Simulation summary

Calculations on a nanosheet of δ-gallium selenide (4-layer stack) with PET-OMAD-S+D3(BJ) (machine-learned potential) yield a cleavage energy of 0.49 J/m2.
Calculations on 3C-germanium carbide with PBE yield an a-axis lattice constant of 4.616 Å.
Calculations on V$_\text{Cu}$ (q = 0) in Cu$_2$NI (#119) (supercell size: 36 atoms) with LDA yield an average outward movement of the atoms coordinating the defect site of 0.041 Å and a max. displacement of host atoms of 0.206 Å.
With SevenNet-l3i5+D3(BJ) (machine-learned potential), we obtain for a neutral Zr vacancy in ZrO2 (P42/nmc) (48-atom cell, Zr-rich) a defect formation energy of 16.34 eV.
Calculations on V$_\text{Hg}$ (q = 0) in CdHgZnSe$_3$ (#44) (supercell size: 30 atoms) with HSE06 yield a calculated widest gap in the density of states around E$_F$ of 0.984 eV, a calculated highest occupied to lowest unoccupied eigenvalue gap of 0.000 eV and a largest on-site spin moment of 0.144 μ_B.
Calculations on TiMoC (#156) with PBE yield an electronic DOS in a window of about ±0.2 eV centered on the Fermi energy of 0.625 states/eV per atom, a mean magnitude of the group velocity on the Fermi surface of 1.983 10⁵ m/s, an elastic stiffness constant C$_{11}$ of 396.2 GPa, an elastic stiffness constant C$_{12}$ of 148.5 GPa, an elastic stiffness constant C$_{13}$ of 113.4 GPa and an elastic stiffness constant C$_{33}$ of 394.9 GPa.
Calculations on the (110) surface of TiCu (P4/mmm) (7.4 Å film) with PBE yield a calculated energy band gap of 0.00 eV.
Calculations on a nanosheet of ordered W$_{0.5}$Mo$_{0.5}$Se$_2$ (#59) (2-layer stack) with PBE yield an ionisation energy of 5.03 eV.
With optB88-vdW, we obtain for ordered WSe$_{0.5}$Te$_{1.5}$ (#6) a ΔH$_f$ of -0.11 eV atom⁻¹.
Calculations on the (001) surface plane of krutaite (copper diselenide) (12.0 Å thick) with LDA yield a WF of 5.17 eV.
With PBE+U, we obtain for CdCuAl$_4$O$_8$ (#216) a net magnetic moment μ of 0.07 Bohr magnetons per atom.
With PBEsol, we obtain for ordered Sr$_{1.5}$Ca$_{1.5}$AuZn$_{0.5}$Hg$_{0.5}$ (#38) an electronic DOS in a window of about ±0.4 eV centered on the Fermi energy of 0.692 states/eV per atom and an E$_{mix}$ (ref. Sr$_3$Ca$_3$Au$_2$Hg$_2$ and Sr$_3$Ca$_3$Au$_2$Zn$_2$, both Amm2) of 0.483 meV atom⁻¹.
Calculations on Ag3PtAu2 (C2) with r2SCAN yield a calculated energy band gap of 0.00 eV.
Calculations on the (100) surface plane of ordered Sn$_{0.5}$Ge$_{0.5}$O$_2$ (#65) (6.5 Å thick) with PBEsol yield a mean nearest-neighbor separation of 1.893 Å, a film thickness t from the outermost nuclear positions of 6.314 Å and a minimum nearest-neighbour distance of 1.779 Å.
With PBEsol, we obtain for ordered SnS$_{1.5}$Se$_{0.5}$ (#166) a cell volume per atom of 24.0 Å^3/atom.
Calculations on HfPtS$_4$ (#10) with PBE+D3(BJ) yield a lowest ω$_{opt}$(Γ) (< 0 if imaginary) of -83.94 cm⁻¹.
With PBEsol, we obtain for the (100) surface plane of θ-alumina (5.7 Å thick) an ionisation energy of 7.02 eV.
Calculations on the (10-10) surface of ZrNiAl (P-62m) (17.9 Å film) with LDA (remark: doubtful: it includes the strain energy of another functional's geometry) yield an E$_{surf}$ of 2.57 J/m2.
With PBEsol, we obtain for a neutral Si vacancy in SnGeSi2O8 (Cmmm) (24-atom cell) a calculated widest gap in the density of states around E$_F$ of 2.556 eV and a calculated highest occupied to lowest unoccupied eigenvalue gap of 0.000 eV.
With LDA, we obtain for ordered Hf$_{0.5}$Ti$_{0.5}$Se$_2$ (#12) an electronic DOS in a window of about ±0.2 eV centered on the Fermi energy of 0.228 states/eV per atom.
With SevenNet-l3i5 (machine-learned potential), we obtain for ordered SnSi$_{1.5}$Ge$_{1.5}$C (#160) (remark: doubtful: it relaxed to a cell whose proportions differ from the given one's by over 8%) a cell volume per atom of 18.8 Å^3/atom.
Calculations on In$_3$P$_2$As (#156) with PBEsol yield a cell volume per atom of 26.3 Å^3/atom.
Calculations on Pt$_\text{Ni}$ in B2 nickel monoaluminide (1 of 16 replaced) with PBE yield an a-axis lattice constant of 2.907 Å, a ⟨d⟩ from the doped site to its 8 NNs of 2.583 Å and a relative change in mean atomic volume of 1.462 %.
Calculations on V$_\text{N}$ (q = 0) (next to 3 Al and 3 Ga) in GaAl$_2$N$_3$ (#164) (supercell size: 24 atoms, reference: pure elements) with LDA yield a defect formation energy of 4.52 eV.
Calculations on the (100) surface plane of ordered Zr$_{0.5}$Ti$_{0.5}$Si (#31) (5.6 Å thick) with PBE yield an E$_{surf}$ of 1.81 J/m2.
Calculations on the (110) surface plane of zinc-blende Si$_{0.5}$Ge$_{0.5}$ (#216) (film thickness: 9.8 Å, termination: H) with WC yield an ionisation energy of 4.41 eV.
Calculations on MoSeS (molybdenum sulfide selenide) (#12) with PBE+D3(BJ) (remark: doubtful) yield an effective mass of electrons of 0.56 mₑ.
With HSE06+D3(BJ), we obtain for a nanosheet of rhombohedral bismuth triiodide (#148) (1L) (remark: doubtful: the k-points may have missed a band edge, or a crossing of bands) an ionisation energy of 7.09 eV. When BiI3 (R-3) is measured, the ionisation energy is 6.3 eV (film, ultraviolet photoelectron spectroscopy).
Calculations on ZnGeCl$_6$ (#5) with r2SCAN+D3(BJ) (remark: doubtful) yield a harmonic average of the effective mass of holes over crystal directions of 1.856 mₑ.
With PET-OMAD-S+D3(BJ) (machine-learned potential), we obtain for V$_\text{W}$ (q = 0) in ordered W$_{0.25}$Mo$_{0.75}$S$_2$ (#187) (supercell size: 48 atoms, reference: pure elements) a defect formation energy of 6.18 eV.
Calculations on a nanosheet of SnGe$_2$S$_5$Se with PBE (remark: doubtful) yield a CBM depth below vacuum of 5.64 eV.
Calculations on the (110) surface plane of L10 MnGa (#123) (5.6 Å thick) with PW91 (remark: doubtful: it includes the strain energy of another functional's geometry) yield an E$_{surf}$ of 1.33 J/m2.